At the HSE06 level, PdPtSn4 (P4/mmm, tetragonal) shows a computed electronic band gap of 0.00 eV.
According to HSEsol, MgCdCoAs2O8 (P1, triclinic) has a computed electronic band gap of 3.03 eV.
At the PBEsol level, ordered SrZr0.5Ti0.5O3(100) (I4/m, tetragonal) (d_slab = 8.4 Å) shows a computed electronic band gap of 2.93 eV.
According to r2SCAN-L, Ru4Rh5 (I4/mmm, tetragonal) has a computed electronic band gap of 0.00 eV.
At the SOGGA level, HfTiN (P3m1, trigonal) shows a computed electronic band gap of 0.00 eV.
At the HSE06+D3(BJ) level, NbWMoSe6 (Cm, monoclinic) shows a computed electronic band gap of 0.00 eV.
According to HISS, Ca2V2O7(110) (C2/m, monoclinic) (d_slab = 16.7 Å) has a computed electronic band gap of 5.64 eV. In the lab, bulk Ca2V2O7 (P-1) shows a band gap of 2.67 eV (powder, UV-visible absorption edge).
At the HSE06 level, PbCdSnTe3(100) (Imm2, orthorhombic) (d_slab = 6.6 Å) shows a computed electronic band gap of 0.00 eV.
At the HSEsol level, ordered BaSe0.5Te0.5 (R-3m, rhombohedral) shows a computed electronic band gap of 2.33 eV.
According to r2SCAN+D3(BJ), MgCuZn2Se4(100) (I-42m, tetragonal) (d_slab = 8.4 Å) has a computed electronic band gap of 0.00 eV.
At the PBEsol+DMFT level, the (110) surface of Hf4ZrCo5 (P4/mmm) (6.6 Å film) shows a computed electronic band gap of 0.00 eV.
According to HSEsol, a (11-20)-oriented film of NiAuSnSb (film thickness ~10 Å, plane indexed on the ordered lattice, In replacing the outermost Sn atoms) has a computed electronic band gap of 0.00 eV.
According to HISS, Cu2SiTe3 (Cc, monoclinic) has a computed electronic band gap of 1.08 eV.
According to PBEsol+DMFT, Co3Ag(11-20) (P-6m2, hexagonal) (d_slab = 5.2 Å) has a computed electronic band gap of 0.00 eV.
At the HSEsol level, a (11-20)-oriented film of SrHgO2 (approximately 12 Å thick) shows a computed electronic band gap of 3.51 eV.
According to HSE06, a (10-10)-oriented film of Sc2Co3Al (film thickness ~9 Å, plane indexed on the ordered lattice, Ni replacing the outermost Co atoms) has a computed electronic band gap of 0.00 eV.
At the HSEsol level, Mg2Zn3STe4 (R3m) shows a computed electronic band gap of 1.99 eV.
At the LDA level, the (010) surface of InAl2P2As (Cm) (10.0 Å film) shows a computed electronic band gap of 1.04 eV.
At the r2SCAN+D3(BJ) level, NaAuC2(110) (P4/mmm, tetragonal) (d_slab = 5.3 Å) shows a computed electronic band gap of 2.19 eV.
According to PBEsol+DMFT, a 2D slab of O3-CoO2 (N = 2 layers) has a computed electronic band gap of 0.00 eV.
At the optPBE-vdW level, RuRh4Al5(101) (P4/mmm, tetragonal) (d_slab = 11.7 Å) shows a computed electronic band gap of 0.00 eV.
At the HSE12s level, ordered CaS0.8Se0.2 (C2/m, monoclinic) shows a computed electronic band gap of 3.31 eV.
At the HSE06 level, a (001)-oriented film of ZrMnGe (thickness: approx. 14 Å, indexing: ordered cell) shows a computed electronic band gap of 0.00 eV.
At the HSE12 level, ordered Ge0.75Si0.25 (Pmc21, orthorhombic) shows a computed electronic band gap of 0.88 eV.